antiperovskite Sc3BIn (Pm-3m) was studied in MACE-MPA-0 (machine-learned potential), where its isotropic aggregate VP equals 5.639 km s⁻¹, its aggregate shear-wave velocity VS equals 3.442 km s⁻¹ and its θD from the mean sound velocity equals 416.0 K.

BaBr2 (Fm-3m) (on the lattice of BaCl2) was studied in PET-MAD-S 1.6 (machine-learned potential), where its isotropic aggregate VP equals 3.650 km s⁻¹, its aggregate shear-wave velocity VS equals 1.513 km s⁻¹ and its θD from the mean sound velocity equals 159.0 K.

BeCo (Pm-3m) was studied in MACE-MPA-0 (machine-learned potential), where its isotropic aggregate VP equals 6.838 km s⁻¹, its aggregate shear-wave velocity VS equals 3.941 km s⁻¹ and its θD from the mean sound velocity equals 634.6 K.

rock-salt ZnO (Fm-3m) was studied in SevenNet-l3i5 (machine-learned potential), where its isotropic aggregate VP equals 6.165 km s⁻¹, its aggregate shear-wave velocity VS equals 3.011 km s⁻¹ and its θD from the mean sound velocity equals 464.3 K. As measured, ZnO (P63mc) has a longitudinal speed of sound of 5.96 km/s (Voigt-Reuss-Hill average of measured elastic constants). As measured, ZnO (wurtzite, P63mc) has a transverse speed of sound of 2.857 km/s (single crystal, 298 K, Hill average from single-crystal constants, ultrasonic pulse) and a Debye temperature of 416 K (extrapolated to 0 K).

Within PET-MAD-S 1.6 (machine-learned potential), AuCu3-type YIn3 (Pm-3m) is found to have an isotropic aggregate VP of 3.486 km s⁻¹, an aggregate shear-wave velocity VS of 1.911 km s⁻¹ and a θD from the mean sound velocity of 218.3 K.

Cu (copper) was studied in GGA-PBEsol (remark: doubtful), where its isotropic aggregate VP equals 5.237 km s⁻¹, its aggregate shear-wave velocity VS equals 2.563 km s⁻¹ and its θD from the mean sound velocity equals 382.4 K. Experimentally, it has a longitudinal speed of sound of 4759 m/s (293 K), a transverse speed of sound of 2.3 km/s (rolled) and a Debye temperature of 343 K (calorimetric, low temperature).

B1 cadmium(II) selenide was studied in r²SCAN, where its isotropic aggregate VP equals 4.070 km s⁻¹, its aggregate shear-wave velocity VS equals 2.182 km s⁻¹ and its θD from the mean sound velocity equals 254.7 K. Experiment gives CdSe (P63mc) a longitudinal speed of sound of 3.68 km/s (polycrystal, 295 K, ultrasonic pulse-echo) and a Debye temperature of 181 K. Experiment gives CdSe (hexagonal, class 6mm, P63mc) a transverse speed of sound of 1540 m/s (piezoelectrically stiffened shear mode v4D).

Within GFN1-xTB (tight binding), B1 vanadium(IV) carbide is found to have an isotropic aggregate VP of 7.858 km s⁻¹, an aggregate shear-wave velocity VS of 4.398 km s⁻¹ and a θD from the mean sound velocity of 707.0 K.

Within GGA-PBE, rock-salt PbS (Fm-3m) (at 4 GPa) is found to have an isotropic aggregate VP of 3.824 km s⁻¹, an aggregate shear-wave velocity VS of 2.078 km s⁻¹ and a θD from the mean sound velocity of 235.1 K. Experimentally, PbS (Fm-3m) at ambient pressure has a longitudinal speed of sound of 3450 m/s (300 K, ultrasonic pulse-echo). Experimentally, PbS (NaCl type, Fm-3m) at ambient pressure has a transverse speed of sound of 1910 m/s. Experimentally, PbS (rock salt, Fm-3m) at ambient pressure has a Debye temperature of 229 K (300 K).

L10 PdFe (P4/mmm) was studied in GGA-PBEsol, where its isotropic aggregate VP equals 5.559 km s⁻¹, its aggregate shear-wave velocity VS equals 2.959 km s⁻¹ and its θD from the mean sound velocity equals 416.9 K.

BaTiO₃ (barium metatitanate) (Pm3̄m, no. 221) (at the lattice parameters of PbTiO₃) was studied in MACE-MPA-0 (machine-learned potential), where its isotropic aggregate VP equals 7.737 km s⁻¹, its aggregate shear-wave velocity VS equals 4.430 km s⁻¹ and its θD from the mean sound velocity equals 630.4 K. In experiments on unstrained BaTiO3 (P4mm), the longitudinal speed of sound is 5.5 km/s and the transverse speed of sound is 3.16 km/s (ceramic, poled, 90° cut to poling axis).

Within PET-MAD-S 1.6 (machine-learned potential), titanium palladium platinum silicide (Ti₄PdPt₃Si₄) (P4̄3m, no. 215) is found to have an isotropic aggregate VP of 5.738 km s⁻¹, an aggregate shear-wave velocity VS of 2.951 km s⁻¹ and a θD from the mean sound velocity of 384.6 K.

Within GFN1-xTB (tight binding), germanium-IV is found to have an isotropic aggregate VP of 4.494 km s⁻¹, an aggregate shear-wave velocity VS of 2.510 km s⁻¹ and a θD from the mean sound velocity of 294.4 K. Experimentally, Ge (Fd-3m) has a longitudinal speed of sound of 5400 m/s (low frequency) and a transverse speed of sound of 3.18 km/s (298 K, quasi-isotropic). Experimentally, Ge (diamond, Fd-3m) has a Debye temperature of 370 K.

Within LDA, TaN (P63mc) is found to have an isotropic aggregate VP of 5.354 km s⁻¹, an aggregate shear-wave velocity VS of 2.334 km s⁻¹ and a θD from the mean sound velocity of 337.8 K.

vacancy-ordered double perovskite rubidium hexaiodopalladate(IV) was studied in PET-OMat-S (machine-learned potential), where its isotropic aggregate VP equals 1.781 km s⁻¹, its aggregate shear-wave velocity VS equals 0.951 km s⁻¹ and its θD from the mean sound velocity equals 91.19 K.

PbHfO3 (Pm-3m) (on the lattice of PbTiO3) was studied in MACE-MPA-0 (machine-learned potential), where its isotropic aggregate VP equals 6.143 km s⁻¹, its aggregate shear-wave velocity VS equals 3.110 km s⁻¹ and its θD from the mean sound velocity equals 446.5 K.